* Pb3ZnS3Te [Pm]: SevenNet-0 (machine-learned potential) V/N 33.0 Å³/atom
* Ba2Cd2In [Immm, No. 71]: PET-MAD-S 1.6 (machine-learned potential) V/N 34.9 Å³/atom
* Ti4C2GeAl [P-6m2]: SevenNet-l3i5 (machine-learned potential) V/N 13.7 Å³/atom
* BeCdSeTe [Pmm2, No. 25], under biaxial strain of +1.5% in the (100) plane: HISS V/N 25.6 Å³/atom
* AgNi3Al4 [Cmmm]: r2SCAN-L V/N 12.9 Å³/atom
* lanthanum arsenate [I41/amd, No. 141]: WC V/N 15.1 Å³/atom
* Zn2HfO4 [Fd-3m]: PET-MAD-S 1.6 (machine-learned potential) V/N 11.5 Å³/atom
* SnZn4Se2Te3 [R3m, No. 160]: r²SCAN (remark: doubtful: it relaxed to a cell whose proportions differ from the given one's by over 8%) V/N 29.4 Å³/atom
* hexagonal magnesium diboride, +1.5% uniaxial strain parallel to [11-20]: HSE06 V/N 9.6 Å³/atom [experiment: unstrained MgB2 (P6/mmm): volume = 9.68 Å³/atom (diffraction)]
* α-tungsten trioxide [P4/nmm, No. 129]: HSE06 V/N 13.9 Å³/atom [experiment: volume = 13.83 Å³/atom (diffraction)]
* TaMoN2 [P-6, No. 174]: r²SCAN V/N 11.1 Å³/atom
* CsZn2GaSe4 [I222, No. 23]: r2SCAN+D3(BJ)-ATM V/N 30.1 Å³/atom
* Sr3Al [P4/mmm, No. 123]: vdW-DF2 V/N 42.3 Å³/atom
* ordered Ba0.5Sr0.5MoO4 [Pm, No. 6]: LDA V/N 15.0 Å³/atom
* yttrium indium oxide [Pnma, No. 62], under biaxial strain of -0.8% in the (010) plane: PET-OMat-S+D3(BJ) (machine-learned potential) V/N 13.0 Å³/atom [experiment: unstrained YInO3 (P63cm): volume = 13.86 Å³/atom (diffraction)]
* BaMg2Ge2 [Fmmm, No. 69]: LDA V/N 23.7 Å³/atom [experiment: BaMg2Ge2 (I4/mmm): volume = 24.71 Å³/atom (diffraction)]
* InAl2P2Sb [I-4m2, No. 119], at 2 GPa: SCAN V/N 24.2 Å³/atom
* LaYO4 [P1, No. 1]: MACE-MPA-0 (machine-learned potential) V/N 14.6 Å³/atom
* IrCu3 [Pmm2, No. 25]: r²SCAN V/N 12.4 Å³/atom
* MgZnO2 [P4/nmm], at 3 GPa: optB88-vdW V/N 9.7 Å³/atom
* Ba2InAuAs2 [P-6m2]: r2SCAN+SOC V/N 29.7 Å³/atom
* HfMoSi2C4 [P3m1]: LDA V/N 11.9 Å³/atom
* fluorite-type PtSn2: MACE-MPA-0 (machine-learned potential) V/N 23.5 Å³/atom [experiment: volume = 22.19 Å³/atom (diffraction)]
* Mn3Ni [Pm-3m]: r2SCAN+rVV10 (remark: doubtful) V/N 10.3 Å³/atom